Task: estimate the r2SCAN+SOC result for Cs<sub>4</sub>TlCl<sub>5</sub> (I4, no. 79) (uniaxial strain ∥ [100]: +1.2%).
Answer: average volume per atom 41.2 Å³/atom

Task: estimate the PBEsol result for CuGeNO (Pmmn, no. 59).
Answer: theoretical E<sub>g</sub> 0.00 eV

Task: estimate the PBEsol result for Hf5CN4 (I4/m) (at 6 GPa).
Answer: lowest zone-center optical phonon frequency (negative if imaginary) 129.8 1/cm

Task: estimate the LDA result for MoNiCu<sub>2</sub> (P4mm, no. 99).
Answer: average DOS within approximately ±0.2 eV of the Fermi level 0.654 states/eV per atom, mean magnitude of the group velocity on the Fermi surface 3.710 10⁵ m/s, shear modulus (VRH average) 94.29 GPa, Hill-averaged Young's modulus 249.5 GPa, c<sub>11</sub> 373.4 GPa and c<sub>12</sub> 138.3 GPa

Q: What does PBEsol give for SrLa2Cu (P4mm)?
A: The B<sub>0</sub> is 28 GPa.

Task: estimate the HSE06 result for alpha-tin telluride.
Answer: theoretical E<sub>g</sub> 0.51 eV
Measurements on SnTe (rock salt) find a band gap of 0.18 eV (300 K, direct).

Q: What does PBEsol give for Y<sub>2</sub>Ni<sub>3</sub>P<sub>4</sub> (P-4m2, no. 115) (remark: without LO-TO splitting)?
A: The highest Γ-point phonon frequency is 410 1/cm.

Task: estimate the r2SCAN result for TiS2 (C2/m) (remark: without LO-TO splitting).
Answer: highest Γ-point phonon frequency 416 1/cm

Task: estimate the sX-LDA result for cubic BaFeO<sub>3</sub> (Pm-3m, no. 221).
Answer: net spin moment 0.80 μ_B/atom
When it is measured, the saturation moment per atom is 0.7 μB (cubic perovskite, powder, in a saturating field, magnetisation).

Q: What does HSE06 give for PtAl (P4/nmm, no. 129) (remark: doubtful: it includes the strain energy of another functional's geometry)?
A: The E<sub>f</sub> is -1.12 eV/atom.
Experimentally, PtAl (P213) has a formation enthalpy of -47.95 kcal/mol, or -1.04 eV/atom (298 K).

Task: estimate the HISS result for Sr<sub>3</sub>Ti<sub>2</sub>GeO<sub>9</sub> (P-3m1, no. 164).
Answer: theoretical E<sub>g</sub> 4.70 eV

Task: estimate the HSE06 result for MgZn<sub>2</sub>As<sub>2</sub> (P-3m1, no. 164).
Answer: c<sub>13</sub> 30.10 GPa, c<sub>33</sub> 124.1 GPa, c<sub>44</sub> 24.41 GPa, Voigt-Reuss-Hill Poisson ratio ν<sub>VRH</sub> 0.280, speed of sound (longitudinal, polycrystalline) 4.644 km s⁻¹ and v<sub>t</sub> (polycrystal) 2.567 km s⁻¹

Task: estimate the OFR2 result for Sc<sub>6</sub>Ga<sub>2</sub>N (Fm-3m, no. 225) ((001)-plane biaxial strain: -0.5%).
Answer: average DOS within approximately ±0.2 eV of the Fermi level 0.928 states/eV per atom

Q: What does HSE06+BSE give for zinc tantalate (P4<sub>2</sub>/mnm, no. 136)?
A: The refractive index at λ = 589 nm from the Bethe–Salpeter equation is 2.381.

Q: What does r2SCAN give for Ta4Co7Rh (P-1)?
A: The speed of sound (longitudinal, polycrystalline) is 5.429 km s⁻¹, the v<sub>t</sub> (polycrystal) is 2.779 km s⁻¹ and the θ<sub>D</sub> from the mean sound velocity is 396.1 K.

Q: What does PET-MAD-S 1.6 (machine-learned potential) give for RbKAu2SeS (Amm2) (-0.5% biaxial strain in the (001) plane)?
A: The average volume per atom is 30.4 Å³/atom.